First-principles data

Within r²SCAN, PbTiF6 in R-3m is found to have an E$_{g}$ (r2SCAN, no SOC) of 4.81 eV.
Within r²SCAN, AcCu2GaS4 in I222 is found to have an E$_{g}$ (r2SCAN, no SOC) of 0.87 eV.
triclinic C$_{16}$H$_{16}$N$_{6}$O$_{12}$ in P$\bar{1}$ was studied in r²SCAN, where its E$_{g}$ (r2SCAN, no SOC) equals 2.17 eV.
Within r²SCAN, orthorhombic NiNa$_{3}$H$_{5}$ in Cmcm is found to have an E$_{g}$ (r2SCAN, no SOC) of 0.58 eV.
monoclinic ZnCu$_{2}$GeTeS$_{3}$ in Cm was studied in r²SCAN, where its E$_{g}$ (r2SCAN, no SOC) equals 0.44 eV.
monoclinic C$_{14}$H$_{24}$Si$_{2}$ in C2/m was studied in r²SCAN, where its E$_{g}$ (r2SCAN, no SOC) equals 4.87 eV.
trigonal AgLuSe$_{2}$ in P$\bar{3}$m1 was studied in r²SCAN, where its E$_{g}$ (r2SCAN, no SOC) equals 1.57 eV.
Within r²SCAN, Sr2ScAlO5 in Cmc21 is found to have an E$_{g}$ (r2SCAN, no SOC) of 4.48 eV.
Within r²SCAN, tetragonal SnHgK$_{2}$Te$_{4}$ in I$\bar{4}$2m is found to have an E$_{g}$ (r2SCAN, no SOC) of 0.69 eV.
tetragonal K$_{3}$Rb$_{2}$S$_{3}$ in I4/m was studied in r²SCAN, where its E$_{g}$ (r2SCAN, no SOC) equals 1.86 eV.
orthorhombic ordered Cs$_{0.5}$Rb$_{0.5}$Au in Amm2 was studied in r²SCAN, where its E$_{g}$ (r2SCAN, no SOC) equals 0.37 eV.
Within r²SCAN, orthorhombic AuRbO$_{2}$ in Cmcm is found to have an E$_{g}$ (r2SCAN, no SOC) of 1.95 eV.
tetragonal PaKSe$_{2}$S in P4/mmm was studied in r²SCAN, where its E$_{g}$ (r2SCAN, no SOC) equals 1.10 eV.
Ba5P2OS in Cmc21 was studied in r²SCAN, where its E$_{g}$ (r2SCAN, no SOC) equals 0.88 eV.
hexagonal scandium orthophosphate in P6$_{3}$mc was studied in r²SCAN, where its E$_{g}$ (r2SCAN, no SOC) equals 5.80 eV. Measurements on ScPO4 (I41/amd) find an optical gap of 7.0 eV (single crystal, excitonic).
Within r²SCAN, orthorhombic GaAgP$_{2}$Se$_{6}$ in Pbca is found to have an E$_{g}$ (r2SCAN, no SOC) of 1.91 eV. When it is measured, the band gap is 2.6 eV (α, orthorhombic).
monoclinic C$_{14}$H$_{8}$Br$_{2}$ in C2/c was studied in r²SCAN, where its E$_{g}$ (r2SCAN, no SOC) equals 2.95 eV.
tetragonal Nb$_{2}$AcCsO$_{7}$ in P4/mmm was studied in r²SCAN, where its E$_{g}$ (r2SCAN, no SOC) equals 2.10 eV.
Within r²SCAN, orthorhombic Ce$_{2}$O$_{9}$As$_{2}$ in Cmce is found to have an E$_{g}$ (r2SCAN, no SOC) of 2.27 eV.
triclinic C$_{20}$H$_{18}$O$_{8}$ in P$\bar{1}$ was studied in r²SCAN, where its E$_{g}$ (r2SCAN, no SOC) equals 0.81 eV.
Within r²SCAN, monoclinic diiodine pentoxide in P2$_{1}$/c is found to have an E$_{g}$ (r2SCAN, no SOC) of 3.22 eV.
monoclinic C$_{9}$H$_{8}$N$_{3}$O$_{5}$SV in P2$_{1}$/m was studied in r²SCAN, where its E$_{g}$ (r2SCAN, no SOC) equals 0.97 eV.
Within r²SCAN, rhombohedral PaLiCSe in R$\bar{3}$m is found to have an E$_{g}$ (r2SCAN, no SOC) of 0.58 eV.
monoclinic scandium oxyiodide in C2/m was studied in r²SCAN, where its E$_{g}$ (r2SCAN, no SOC) equals 2.32 eV.
Within r²SCAN, monoclinic BiYRb$_{2}$S$_{4}$ in P2/m is found to have an E$_{g}$ (r2SCAN, no SOC) of 2.41 eV.
tetragonal NaBa$_{4}$CuO$_{10}$C$_{2}$ in I$\bar{4}$2m was studied in r²SCAN, where its E$_{g}$ (r2SCAN, no SOC) equals 1.53 eV.
TlGeSbO6 in P-31c was studied in r²SCAN, where its E$_{g}$ (r2SCAN, no SOC) equals 1.15 eV.
C11H13N5NiOS4 in P21 was studied in r²SCAN, where its E$_{g}$ (r2SCAN, no SOC) equals 1.23 eV.
orthorhombic NiRb$_{2}$Sb$_{2}$ in Cmcm was studied in r²SCAN, where its E$_{g}$ (r2SCAN, no SOC) equals 0.39 eV.
CsAg2InBr6 in R3 was studied in r²SCAN, where its E$_{g}$ (r2SCAN, no SOC) equals 1.51 eV.
triclinic C$_{7}$H$_{5}$Cl$_{2}$FN$_{2}$O$_{3}$ in P$\bar{1}$ was studied in r²SCAN, where its E$_{g}$ (r2SCAN, no SOC) equals 3.93 eV.
monoclinic AcYTl$_{2}$S$_{4}$ in P2/m was studied in r²SCAN, where its E$_{g}$ (r2SCAN, no SOC) equals 1.94 eV.